First-principles data

At the PBEsol level, a (001)-oriented surface of beta-Co (film thickness 6.9 Å) shows a calculated band gap of 0.00 eV. In the lab, bulk Co (A1, Fm-3m) shows a band gap of 0 eV (metallic, no gap).
At the HSE06@PBE level, MgP2Si (space group Pna2_1) shows a calculated band gap of 2.54 eV. In the lab, MgP2Si (chalcopyrite, I-42d) shows a band gap of 2.03 eV (298 K, pseudodirect, E perpendicular to c, photoconductivity).
According to LDA, a (11-20)-oriented surface of ordered In0.8Al0.2P (space group R3m) (film thickness 6.1 Å) has a calculated band gap of 0.56 eV. Experimentally, In0.8Al0.2P (P63mc) has a band gap of 1.8 eV (nanostructure, 300 K, broad cathodoluminescence peak assigned to the shell).
At the r²SCAN+D3(BJ) level, a sheet of In4Se3S (space group Cm) (2 layers) shows a calculated band gap of 1.57 eV.
According to HSE06, a (11-20)-oriented surface of MgPbSSe (space group R3m) (film thickness 6.1 Å) has a calculated band gap of 1.40 eV.
According to HSE06, the (001) surface of rock-salt CdS (space group Fm-3m) (5.4 Å film) has a calculated band gap of 1.90 eV. When bulk CdS (wurtzite, P63mc) is measured, the band gap is 2.45 eV (direct).
At the PBE level, a (10-10)-oriented surface of CrPTi (space group P-62m) (film thickness 22.2 Å) (remark: doubtful) shows a calculated band gap of 0.00 eV.
According to r²SCANh+D4, a (100)-oriented surface of alpha-CdO4S (film thickness 6.5 Å) has a calculated band gap of 4.66 eV.
At the PBE+D3(BJ) level, the (11-20) surface of GeSi2C2Sn (space group P3m1) (7.1 Å film) (remark: doubtful: the gap is so narrow that the bands may be crossed or inverted) shows a calculated band gap of 0.14 eV.
According to r²SCAN, a (110)-oriented surface of chalcopyrite CuGaS2 (film thickness 7.5 Å) has a calculated band gap of 1.78 eV. In experiments on bulk CuGaS2 (I-42d), the band gap is 2.53 eV.
According to HSE06, Al3As10Ga2In5 (space group Pm) has a calculated band gap of 0.99 eV.
According to HSE06@PBE, the (001) surface of ZrGeO4 (space group I41/a) (7.9 Å film) has a calculated band gap of 5.80 eV.
According to HSE06, ordered ZnTe0.25S0.75 (space group P-43m) has a calculated band gap of 2.25 eV.
According to PBEsol, the (100) surface of B19 TiPt (space group Pmma) (11.6 Å film) has a calculated band gap of 0.00 eV.
According to PBEsol, ScAl2In3N6 (space group C2/m) has a calculated band gap of 1.81 eV.
According to PBEsol, a (100)-oriented surface of Al4AuCu (space group I422) (film thickness 12.3 Å) has a calculated band gap of 0.00 eV.
At the LDA level, a (11-20)-oriented surface of AlGa2P3 (space group P3m1) (film thickness 3.9 Å) shows a calculated band gap of 2.01 eV.
According to PBEsol, a (110)-oriented surface of B1 MgSe (film thickness 11.7 Å) has a calculated band gap of 1.17 eV. As measured, bulk MgSe (zincblende, F-43m) has a band gap of 4.0 eV.
According to PBEsol, a (11-20)-oriented surface of AsGaInN (space group P3m1) (film thickness 3.7 Å) has a calculated band gap of 1.76 eV.
According to PBEsol, a (11-20)-oriented surface of Pb3S2Se3Sn2 (space group R-3m) (film thickness 8.6 Å) has a calculated band gap of 0.98 eV.
According to HSE06@PBE, the (100) surface of Ge4Si (space group C2/m) (17.2 Å film, hydrogen-capped) has a calculated band gap of 1.28 eV. Experimentally, bulk Ge0.8Si0.2 (diamond, random alloy, Fd-3m) has a band gap of 0.85 eV (300 K).
According to LDA (VWN), STaTe (space group R3m) has a calculated band gap of 0.00 eV.
At the HSE06 level, the (10-10) surface of NiAs-type MgTe (space group P63/mmc) (14.5 Å film) shows a calculated band gap of 1.93 eV. As measured, bulk MgTe (zincblende, F-43m) has a band gap of 3.4 eV (direct, low temperature).
According to LDA, a sheet of ordered In0.75Ga0.25Se (space group P2_1/m) (layer count 2) has a calculated band gap of 0.93 eV.
At the HSE06 level, a sheet of ordered WS1.5Se0.5 (space group Pmn2_1) (1L nanosheet) shows a calculated band gap of 2.38 eV.
At the PBE level, a (0001)-oriented surface of corundum-type O3Rh2 (film thickness 9.4 Å) shows a calculated band gap of 0.44 eV. In experiments on bulk O3Rh2 (I, R-3c), the band gap is 1.4 eV.
According to HSE06, a (100)-oriented surface of Al3AsP2 (space group Imm2) (film thickness 3.9 Å) has a calculated band gap of 2.98 eV.
At the rSCAN level, ordered Hf0.5Ti0.5Si (space group Pmn2_1) shows a calculated band gap of 0.00 eV.
According to optB88-vdW, BiGeSbTe4 (space group R3m) has a calculated band gap of 0.36 eV. When BiGeSbTe4 (trigonal, R-3m) is measured, the band gap is 0.2 eV.
According to PBE+D3(BJ), a sheet of ScSbSeTe2 (space group R3m) (1 layer) has a calculated band gap of 0.85 eV.
According to LDA, the (0001) surface of Ni2In3 (space group P-3m1) (10.5 Å film) has a calculated band gap of 0.00 eV.
According to revPBE, ordered Zr0.25Ti0.75S2 (space group Cm) has a calculated band gap of 0.17 eV.